First-principles data

crystal  space group  system  functional  result  experiment
beta-Ga$_2$O$_3$  C2/m, No. 12  +3% [010] uniaxial strain, lateral dimensions fixed  PBE  calculated bandgap energy 1.71 eV  unstrained Ga2O3 (C2/m): band gap = 4.9 eV (direct)
Li5Cl4Br  I4/mmm  at 8 GPa  r²SCAN+rVV10  volume 14.6 Å3/atom  -
cubic CoSrO$_3$  -  FM state  PBE  net magnetic moment μ 0.50 μB/atom  CoSrO3 (cubic perovskite, Pm-3m): saturation moment per atom = 0.5 μB
hexagonal BN  P$\bar{6}$m2, No. 187  (0001)-plane biaxial strain: +1.6%, cell clamped out of plane  GFN1-xTB (tight binding)  strain energy E$_s$ 15.18 meV per atom; mean in-plane stress σ$_∥$ (positive = tensile) 15.77 GPa  -